Computed values

SnSb2Te4, 2D form / HSE06@PBE / VBM depth below vacuum 5.00 eV
PbV2O6 (space group C2/m), 2D form, 1L / LDA / calculated energy band gap 2.19 eV [experiment: bulk PbV2O6 (Pnma): band gap = 2.6 eV]
NiTeSe (space group P3m1) / MACE-MPA-0 (machine-learned potential) / formation energy per atom -0.26 eV/atom
Hg2Zn2Se2TeS (space group R3m) / r2SCAN+D3(BJ) (remark: doubtful: the cell and its end members may not have kept one structure) / HgZnSeTe–HgZnSeS mixing energy (R3m endmembers as reference) 20.05 meV per atom
Al7InP3As2Sb3 (space group Pm) / PET-OMAD-S (machine-learned potential) / formation energy per atom -0.29 eV/atom
YRu3B2 (space group P6/mmm), Lu atom occupying an Y lattice site, x_Lu = 16.7% / PBEsol / electronic DOS in a window of about ±0.4 eV centered on the Fermi energy 0.646 states/eV per atom
In8N2SbPAs4 (space group P1) / PBE (remark: doubtful: it includes the strain energy of another functional's geometry) / formation energy per atom 0.03 eV/atom
Ge2SiN4 (space group P21/m), (010)-oriented surface, 4.6 Å thick film / PBE (remark: doubtful: it includes the strain energy of another functional's geometry) / surface energy 2.26 J/m²
chalcopyrite CdSnAs2, (110)-oriented surface, 8.6 Å thick film / PBEsol / surface energy 0.54 J/m²
ordered Ga0.8Al0.2P (space group Imm2) / PBE / calculated energy band gap 1.63 eV
Y2Sc2AlPN4 (space group Imm2), (010) surface, 4.5 Å film / PBEsol / electron affinity 2.74 eV
CoPdGe2 (space group P21), (001) surface, 9.7 Å film / LDA / work function φ 4.66 eV